First-principles data

Formula; Space group; System; Theory; Remark; Result; experimental value
1.5 µm of AlGa3As2P2, doped to 1e15 cm⁻³; -; -; VASP (mBJ); -; "breakdown voltage 73.7 V; electrons' ionisation threshold 3.23 eV"; -
ErPt2Si2; I4/mmm; (100) surface; DFT-r2SCAN; -; surface energy 1.4 J/m²; -
YHf4Bi; Cmcm; -; DFT-r2SCAN; -; volume 25 Å³ per atom; -
Tl₂Zn₃Se₂S₂; P4̄m2; -; r2SCAN+rVV10; -; formation energy -0.7 eV per atom; -
PaUAs₄; P2₁/m; -; DFT-r2SCAN; the magnetic order is undecided; "largest atomic moment 2.33 μB; magnetisation 0.00 T; size of the spin polarisation at Fermi level 0.0 %; lead of parallel spins over the best other order -3 meV per magnetic atom"; -
Cs₂PdBr₄; I4/mmm; -; r2SCAN+rVV10; -; "density 4.03 g/cm³; energy above competing phases 23 meV/atom; cohesive energy 3.07 eV/atom"; -
beta-PrZnPO; R3̄m; -; DFT-r2SCAN; -; "density 5.79 g/cm³; energy above competing phases -100 meV/atom"; -
CrB-type VB; Cmcm; (111) surface; r2SCAN+rVV10; -; surface energy 3.8 J/m²; -
Cs₂SeS; Pmc2₁; -; DFT-HSE06; -; calculated band gap 2.5 eV; -
Ag₂Cu₂O₃; I4₁/amd; -; DFT-r2SCAN; -; "largest atomic moment 0.58 μB; magnetisation 0.00 T; lead of parallel spins over the best other order -43 meV per magnetic atom"; -
SmPdAl; P-62m; -; DFT-r2SCAN; 4f moments left out; net magnetic moment 0.0 μB per atom; -
(001) NbP surface; I4₁md; -; DFT-r2SCAN; -; surface energy 2.4 J/m²; -
H in W with 10 ppm of Os impurities at 250 °C; -; -; our DFT code (LDA); -; "trap's binding energy 0.120 eV; log10 of the permeability in mol/(m s Pa^½) -15.44"; -
TaVO₅; C2/c; -; r2SCAN+rVV10; -; "density 5.39 g/cm³; energy above competing phases 16 meV/atom; cohesive energy 6.75 eV/atom"; -
KVF₆; R3̄m; -; DFT-r2SCAN; -; "density 2.98 g/cm³; energy above competing phases -112 meV/atom; cohesive energy 4.44 eV/atom"; -
SnS, doped with 10^20.4 cm⁻³ Na and 10^20.5 cm⁻³ Sb, grown at 700 °C with anion share 1 and 10^−2.5 bar of hydrogen, annealed at 275 °C; -; -; HSE (33% exact exchange); hydrogen from H2 or its compound with the anion, whichever gives it the lower chemical potential; acceptor level 0.00140 eV; -
V9Pt; R-3m; -; DFT-PBE; -; "density 8.01 g/cm³; energy above competing phases 24 meV/atom; cohesive energy 5.57 eV/atom; states at Fermi level 1.03 per eV per atom"; -
(0001) Ca₃O₂(OH)₂ surface; R3̄m; -; r2SCAN+rVV10; -; "ionisation energy by the slab's functional 4.38 eV; electron affinity by the slab's functional -0.45 eV"; -
sample of ZnSe grown at 900 °C (anion share 0) with 10^16.5 N and 10^19.7 Cl dopant atoms per cubic centimeter; -; -; VASP (PBEsol); an upper limit; log10 of the holes per cm³ 0.0000; -
NbC gate on 2.15-nm-thick HfO₂ and 0.4-nm-thick SiO₂ with 3 oxygen-plane and 4 contact-plane vacancies, a capping plane containing 1 Al and 2 Zr, and a second plane containing 2 N; -; -; VASP (PBE); -; "threshold voltage 0.565 V; log10 of the gate leakage -5.18 A/cm²; channel charge 2.40 10¹²/cm²; effective work function 4.76 eV"; -
InTiSBr₅; Pc; -; DFT-HSE06; -; calculated band gap 2.6 eV; -
cubic double perovskite Pb₂MgWO₆; -; -; r2SCAN+rVV10; -; volume 13 Å³ per atom; Pb2MgWO6 (Pnma): volume 12.90 Å³/atom (diffraction)
Ca₂Ir₂I; P6̄m2; -; DFT-r2SCAN; -; "density 7.29 g/cm³; cohesive energy 4.85 eV/atom; states at Fermi level 0.355 per eV per atom"; -
YbPtGe; Pnma; -; r2SCAN+rVV10; -; formation energy -1.1 eV per atom; -